- tetragonal Sc4Nb4Sn3Ge (space group I4mm): r²SCAN lattice constant a 5.726 Å, lattice constant c 15.35 Å, density 6.468 g/cm³, mean distance to the nearest neighbour 2.869 Å
- orthorhombic LaNi3Cu2 (space group Cmmm): r²SCAN lattice constant a 5.008 Å, lattice constant b 8.594 Å, lattice constant c 4.021 Å, density 8.482 g/cm³, mean distance to the nearest neighbour 2.516 Å
- monoclinic Rb2AuCuSe2 (space group C2/m), uniaxial strain ∥ [001]: +2%: r²SCAN lattice constant a 15.18 Å, lattice constant b 5.105 Å, lattice constant c 5.366 Å, density 4.707 g/cm³, mean distance to the nearest neighbour 2.702 Å, shortest distance from Rb to its first shell of neighbours 3.463 Å
- orthorhombic dicalcium cuprate (space group Immm), biaxially strained by +1% in the (100) plane: r²SCAN lattice constant a 3.233 Å, lattice constant b 3.822 Å, lattice constant c 12.22 Å, density 4.215 g/cm³, mean distance to the nearest neighbour 2.067 Å, shortest distance from Ca to its first shell of neighbours 2.342 Å; vs experiment: Ca2CuO3 (Immm): a = 3.259, b = 3.779, c = 12.239 Å (diffraction, on the paper's own axes); unstrained Ca2CuO3 (Immm): density = 4.21 g/cm³ (single crystal, X-ray density)
- hexagonal cadmium(II) telluride, uniaxial strain ∥ [0001]: -0.5%: HSE06 lattice constant a 4.643 Å, lattice constant c 7.560 Å, density 5.647 g/cm³, mean distance to the nearest neighbour 2.840 Å, shortest distance from Te to its first shell of neighbours 2.840 Å, longest distance from Te to its first shell of neighbours 2.841 Å; vs experiment: unstrained CdTe (wurtzite, P63mc): a = 4.57, c = 7.47 Å (298 K), density = 5.9 g/cm³ (300 K)
- monoclinic Ca2InSbO6 (space group C2/m), biaxially strained by +0.8% in the (100) plane: r²SCAN lattice constant a 9.682 Å, lattice constant b 5.694 Å, lattice constant c 5.667 Å, density 5.370 g/cm³, mean distance to the nearest neighbour 2.072 Å, shortest distance from O to its first shell of neighbours 1.987 Å
- trigonal Sc3PtZn2 (space group P-3m1): r²SCAN lattice constant a 4.671 Å, lattice constant c 5.734 Å, density 7.061 g/cm³, mean distance to the nearest neighbour 2.832 Å
- Cd2HfO4 (space group C2/m): HSE06 (remark: doubtful: two programs disagree under PBEsol) lattice constant a 11.39 Å
- BSb (space group F-43m): r²SCAN lattice constant a 5.257 Å, density 6.062 g/cm³, mean distance to the nearest neighbour 2.276 Å, mean distance from Sb to its 4 nearest neighbours 2.276 Å
- hexagonal dilithium peroxide (space group P-62m): r²SCAN lattice constant a 5.303 Å, lattice constant c 3.952 Å, density 2.374 g/cm³, mean distance to the nearest neighbour 1.765 Å, shortest distance from Li to its first shell of neighbours 1.984 Å, longest distance from Li to its first shell of neighbours 2.099 Å; vs experiment: LiO (P63/mmc): density = 2.26 g/cm³
- trigonal TaMoS3Se (space group P3m1): r2SCAN+D3(BJ) lattice constant a 3.278 Å, lattice constant c 12.46 Å, density 6.473 g/cm³, mean distance to the nearest neighbour 2.455 Å
- monoclinic Ga4Al2N4SbP (space group Cm): r²SCAN lattice constant a 5.994 Å, lattice constant b 10.37 Å, lattice constant c 5.988 Å, density 5.121 g/cm³, mean distance to the nearest neighbour 2.021 Å, β of the conventional cell 109.4 °
- orthorhombic LaPdZn2Si (space group Imm2): r²SCAN lattice constant a 4.265 Å, lattice constant b 4.336 Å, lattice constant c 10.17 Å, density 7.133 g/cm³, mean distance to the nearest neighbour 2.615 Å
- tetragonal H4NBr: HSE06+D3 lattice constant a 5.720 Å, lattice constant c 4.110 Å, density 2.419 g/cm³, mean distance to the nearest neighbour 1.254 Å, shortest distance from H to its first shell of neighbours 1.032 Å, longest distance from H to its first shell of neighbours 1.032 Å; vs experiment: a = 4.034 Å (tetragonal CsCl type, below -38 C); H4NBr (cubic, Pm-3m): density = 2429 kg/m³ (298 K)
- tetragonal Ba2CoAuN (space group P4/mmm): r²SCAN lattice constant a 5.754 Å, lattice constant c 3.532 Å, density 7.733 g/cm³, mean distance to the nearest neighbour 2.532 Å, shortest distance from Co to its first shell of neighbours 1.766 Å, longest distance from Co to its first shell of neighbours 1.766 Å
- tetragonal HfPt2Au (space group I4/mmm): r²SCAN lattice constant a 4.066 Å, lattice constant c 8.057 Å, density 19.08 g/cm³, mean distance to the nearest neighbour 2.862 Å, shortest distance from Au to its first shell of neighbours 2.862 Å, longest distance from Au to its first shell of neighbours 2.875 Å